Within GGA-PBE, Mg3Zn4O7 (R3m) (R3m order with 43% unlike pairs) is found to have a ρ of 4.306 g/cm³, a nearest-neighbor distance averaged over all atoms of 1.993 Å, a lattice constant a of 3.271 Å and a lattice parameter c of 55.74 Å.
Within rev-vdW-DF2, SbB7N8 (Amm2) is found to have a ρ of 3.181 g/cm³, a nearest-neighbor distance averaged over all atoms of 1.488 Å, a lattice constant a of 2.583 Å, a cell length b of 13.11 Å, a lattice parameter c of 9.543 Å and a mean distance between the antimony site and the 3 closest atoms of 2.005 Å.
Ca2ZrMnBi4 (P-4m2) was studied in GGA-PBEsol, where its ρ equals 8.121 g/cm³, its nearest-neighbor distance averaged over all atoms equals 3.066 Å, its lattice constant a equals 4.426 Å, its lattice parameter c equals 11.09 Å and its mean distance between the zirconium site and the 8 closest atoms equals 3.020 Å.
KBe2BO3F2 (R32) (initial space group R32) was studied in GGA-PBEsol, where its ρ equals 2.397 g/cm³, its nearest-neighbor distance averaged over all atoms equals 1.598 Å, its lattice constant a equals 4.432 Å, its lattice parameter c equals 18.80 Å and its minimum Be–neighbor distance d_min equals 1.532 Å. Experiment gives it a density of 2.41 g/cm³ (single crystal) and a = 4.429 Å (R32 layered structure, 300 K, synchrotron powder XRD).
Within GGA-PBE, Ni2MgSn (Fm-3m) is found to have a ρ of 7.328 g/cm³, a nearest-neighbor distance averaged over all atoms of 2.676 Å, a lattice constant a of 6.180 Å and a mean distance between the magnesium site and the 8 closest atoms of 2.676 Å. When it is measured, a = 6.109 Å (Cu2AlMn type (L21)).
Within GGA-PBEsol, Cu2SbBr (P3m1) is found to have a ρ of 6.356 g/cm³, a nearest-neighbor distance averaged over all atoms of 2.403 Å, a lattice constant a of 3.626 Å, a lattice parameter c of 7.543 Å and a d_avg (Cu site to first-shell neighbours) of 2.467 Å.
Pd3PtGe2Sn2 (Pm) was studied in GGA-PBEsol, where its ρ equals 10.66 g/cm³, its nearest-neighbor distance averaged over all atoms equals 2.571 Å, its lattice constant a equals 6.163 Å, its cell length b equals 3.619 Å, its lattice parameter c equals 6.266 Å and its interaxial angle β in the conventional cell equals 90.10 degrees.
B2 PbTe was studied in GGA-PBEsol, where its ρ equals 9.278 g/cm³, its nearest-neighbor distance averaged over all atoms equals 3.389 Å, its lattice constant a equals 3.913 Å and its minimum Pb–neighbor distance d_min equals 3.389 Å. As measured, PbTe (altaite, Fm-3m) has a density of 8.2 g/cm³.
Within GGA-PBEsol, Ir4Mn3Al (Im-3m) is found to have a ρ of 14.82 g/cm³, a nearest-neighbor distance averaged over all atoms of 2.595 Å, a lattice constant a of 5.993 Å and a mean distance between the iridium site and the 8 closest atoms of 2.595 Å.
GdPtHgZn (F-43m) was studied in GGA-PBE, where its ρ equals 12.50 g/cm³, its nearest-neighbor distance averaged over all atoms equals 2.988 Å, its lattice constant a equals 6.900 Å and its mean distance between the zinc site and the 8 closest atoms equals 2.988 Å.
PtCu3 (P-6m2) was studied in GGA-PBEsol, where its ρ equals 12.80 g/cm³, its nearest-neighbor distance averaged over all atoms equals 2.535 Å, its lattice constant a equals 2.628 Å, its lattice parameter c equals 8.362 Å and its mean distance between the platinum site and the 12 closest atoms equals 2.646 Å.
Within GGA-PBE, In6P3As2Sb (P3m1) is found to have a ρ of 5.021 g/cm³, a nearest-neighbor distance averaged over all atoms of 2.628 Å, a lattice constant a of 4.333 Å, a lattice parameter c of 21.43 Å and a mean distance between the indium site and the 4 closest atoms of 2.664 Å.
Within GGA-PBE, GeVCSn (Pmm2) is found to have a ρ of 5.526 g/cm³, a nearest-neighbor distance averaged over all atoms of 2.140 Å, a lattice constant a of 3.323 Å, a cell length b of 3.798 Å, a lattice parameter c of 6.054 Å and a mean distance between the vanadium site and the 2 closest atoms of 1.919 Å.
Within GGA-PBEsol, Ca3PAs (Pmm2) is found to have a ρ of 2.384 g/cm³, a nearest-neighbor distance averaged over all atoms of 2.875 Å, a lattice constant a of 4.664 Å, a cell length b of 4.909 Å, a lattice parameter c of 6.880 Å and a mean distance between the arsenic site and the 6 closest atoms of 2.976 Å.
Within GGA-PBE, V2O3 (Pnma) is found to have a ρ of 5.273 g/cm³, a nearest-neighbor distance averaged over all atoms of 2.010 Å, a lattice constant a of 7.243 Å, a cell length b of 2.728 Å, a lattice parameter c of 9.555 Å and a mean distance between the vanadium site and the 7 closest atoms of 2.105 Å. Experiment gives V2O3 (R-3c) a density of 4.87 g/cm³ (293 K).
LiPdSi2 (Cmcm) was studied in GGA-PBE, where its ρ equals 4.317 g/cm³, its nearest-neighbor distance averaged over all atoms equals 2.523 Å, its lattice constant a equals 3.652 Å, its cell length b equals 18.93 Å, its lattice parameter c equals 3.772 Å and its mean distance between the palladium site and the 5 closest atoms equals 2.462 Å.
Within GGA-PBEsol, SnSi7 (R3) is found to have a ρ of 3.394 g/cm³, a nearest-neighbor distance averaged over all atoms of 2.379 Å, a lattice constant a of 9.643 Å, a lattice parameter c of 5.747 Å and a mean distance between the tin site and the 4 closest atoms of 2.612 Å.
Within r2SCAN meta-GGA, D019 Ti3Ga is found to have a ρ of 5.475 g/cm³, a nearest-neighbor distance averaged over all atoms of 2.785 Å, a lattice constant a of 5.687 Å, a lattice parameter c of 4.620 Å and a mean distance between the gallium site and the 12 closest atoms of 2.828 Å. Experimentally, it has a = 5.75, c = 4.636 Å (α2, D0_19).
Within r2SCAN meta-GGA, Pt6GaPb (P4/mmm) is found to have a ρ of 18.65 g/cm³, a nearest-neighbor distance averaged over all atoms of 2.761 Å, a lattice constant a of 4.007 Å, a lattice parameter c of 8.024 Å and a mean distance between the lead site and the 12 closest atoms of 2.903 Å.
Within GGA-PBE, PtNi2 (I4/mmm) is found to have a ρ of 13.70 g/cm³, a nearest-neighbor distance averaged over all atoms of 2.529 Å, a lattice constant a of 2.685 Å, a lattice parameter c of 10.51 Å and a mean distance between the nickel site and the 12 closest atoms of 2.600 Å.
LaAgSe2 (P212121) was studied in r2SCAN meta-GGA, where its ρ equals 6.053 g/cm³, its nearest-neighbor distance averaged over all atoms equals 2.780 Å, its lattice constant a equals 4.569 Å, its cell length b equals 6.810 Å, its lattice parameter c equals 14.27 Å and its mean distance between the lanthanum site and the 6 closest atoms equals 3.011 Å.
GaBSb2 (R3m) was studied in r2SCAN meta-GGA, where its ρ equals 5.756 g/cm³, its nearest-neighbor distance averaged over all atoms equals 2.388 Å, its lattice constant a equals 4.021 Å, its lattice parameter c equals 20.03 Å and its mean distance between the gallium site and the 4 closest atoms equals 2.569 Å.
B2Al3As4Sb (Cm) was studied in GGA-PBEsol, where its ρ equals 4.313 g/cm³, its nearest-neighbor distance averaged over all atoms equals 2.272 Å, its lattice constant a equals 6.602 Å, its cell length b equals 3.816 Å, its lattice parameter c equals 16.16 Å and its interaxial angle β in the conventional cell equals 97.74 degrees.
Li4TiS3O (Cmc21) was studied in GGA-PBE, where its ρ equals 2.058 g/cm³, its nearest-neighbor distance averaged over all atoms equals 2.095 Å, its lattice constant a equals 9.665 Å, its cell length b equals 8.840 Å, its lattice parameter c equals 7.095 Å and its d_avg (Ti site to first-shell neighbours) equals 1.825 Å.
Within GGA-PBE, WRu2Al (Fm-3m) is found to have a ρ of 11.92 g/cm³, a nearest-neighbor distance averaged over all atoms of 2.653 Å, a lattice constant a of 6.128 Å and a mean distance between the tungsten site and the 8 closest atoms of 2.653 Å.
Within r2SCAN meta-GGA, Tl3BiSe3 (R3m) is found to have a ρ of 7.875 g/cm³, a nearest-neighbor distance averaged over all atoms of 2.878 Å, a lattice constant a of 9.844 Å, a lattice parameter c of 7.983 Å and a mean distance between the bismuth site and the 3 closest atoms of 2.695 Å.
Within GGA-PBE, Ta2S5 (Pbam) is found to have a ρ of 4.520 g/cm³, a nearest-neighbor distance averaged over all atoms of 2.305 Å, a lattice constant a of 6.178 Å, a cell length b of 15.45 Å, a lattice parameter c of 4.021 Å and a minimum Ta–neighbor distance d_min of 2.264 Å.
Within GGA-PBE, La2CuGa (P4/mmm) is found to have a ρ of 6.628 g/cm³, a nearest-neighbor distance averaged over all atoms of 3.210 Å, a lattice constant a of 3.681 Å, a lattice parameter c of 7.603 Å and a mean distance between the gallium site and the 14 closest atoms of 3.452 Å.
Within GGA-PBEsol, MoWO5 (Amm2) is found to have a ρ of 6.560 g/cm³, a nearest-neighbor distance averaged over all atoms of 1.891 Å, a lattice constant a of 3.779 Å, a cell length b of 3.718 Å, a lattice parameter c of 12.96 Å and a mean distance between the molybdenum site and the 6 closest atoms of 1.965 Å.
In3GaN4 (P-43m) (+1.5% biaxial strain in the (001) plane) was studied in GGA-PBEsol, where its ρ equals 6.720 g/cm³, its nearest-neighbor distance averaged over all atoms equals 2.049 Å, its min. N–1NN distance equals 1.982 Å, its distance from N to its farthest first-shell neighbor equals 2.163 Å and its strain along the (001) plane normal equals -1.991 %.
Within GGA-PBEsol, LuInGa2O6 (P-3m1) is found to have a ρ of 7.422 g/cm³, a nearest-neighbor distance averaged over all atoms of 1.992 Å, a lattice constant a of 3.379 Å, a lattice parameter c of 11.88 Å and a mean distance between the lutetium site and the 6 closest atoms of 2.212 Å.
TiMoS4 (P2/m) was studied in PBE+D3(BJ), where its ρ equals 4.230 g/cm³, its nearest-neighbor distance averaged over all atoms equals 2.404 Å, its lattice constant a equals 5.603 Å, its cell length b equals 3.241 Å, its lattice parameter c equals 6.177 Å and its interaxial angle β in the conventional cell equals 107.8 degrees.